According to r2SCAN+rVV10, Na2CdSe2 [P-4m2] has a V/N of 24.1 Å³/atom. According to r²SCAN, hexagonal RuTa3S6 [P6_322] has a V/N of 17.1 Å³/atom. According to r2SCAN+rVV10, trigonal barium disilicate [P-3] has a V/N of 13.8 Å³/atom. Measurements on BaSi2O5 (Pnma) find a volume of 15.05 Å³/atom (diffraction). According to r2SCAN+rVV10, NiAs-type magnesium polonide has a V/N of 28.5 Å³/atom. At the r²SCAN level, cubic Na2SrSn [F-43m] shows a V/N of 30.9 Å³/atom. According to r²SCAN, tetragonal NaBC2O6 [I-42d] has a V/N of 11.5 Å³/atom. According to HSE, orthorhombic La2NCl3 [Ibam] has a V/N of 24.8 Å³/atom. According to r2SCAN+U, monoclinic RbMo2Br4Cl3 [C2] has a V/N of 30.1 Å³/atom. According to r2SCAN+D4, monoclinic diiodine pentoxide [C2] has a V/N of 14.7 Å³/atom. At the GGA-PBE level, monoclinic Cs3LiBS4 [C2/m] shows a V/N of 35.4 Å³/atom. According to r²SCAN, tetragonal YSc2TiN4 [I4/mmm] has a V/N of 11.7 Å³/atom. At the r²SCAN level, monoclinic CeGd2NpO6 [Pm] shows a V/N of 14.9 Å³/atom. At the r²SCAN level, trigonal V6Ge2C [P-3m1] shows a V/N of 12.7 Å³/atom. According to GGA-PBE, monoclinic BaSc2O4 [P2_1/m] has a V/N of 15.7 Å³/atom. In experiments on BaSc2O4 (C2/c), the volume is 14.05 Å³/atom (diffraction). According to r²SCAN, orthorhombic Sc2CuGa3 [Pmm2] has a V/N of 17.0 Å³/atom. According to r2SCAN+rVV10, ZrTaTe [P4/nmm] has a V/N of 23.2 Å³/atom. At the r²SCAN level, orthorhombic YPt2 [Cmcm] (spin-restricted) shows a V/N of 19.2 Å³/atom. When YPt2 (Fd-3m) is measured, the volume is 18.12 Å³/atom (diffraction). According to r²SCAN, tetragonal La2YP2 [I4mm] has a V/N of 29.9 Å³/atom. According to GGA-PBE, orthorhombic Ta3WB3 [Cmcm] has a V/N of 12.1 Å³/atom. According to GGA-PBE, YFe3Co2 [P6/mmm] has a V/N of 14.4 Å³/atom. At the r²SCAN level, rhombohedral Ru3Sn2S2 [R-3m] shows a V/N of 17.6 Å³/atom. According to r²SCAN, monoclinic BaSeS [Cc] has a V/N of 31.8 Å³/atom. According to r²SCAN, orthorhombic Y6Ir2Al [Immm] (spin-restricted) has a V/N of 25.8 Å³/atom. According to r2SCAN+rVV10, monoclinic Rb4Bi5Se10 [C2/m] has a V/N of 32.7 Å³/atom.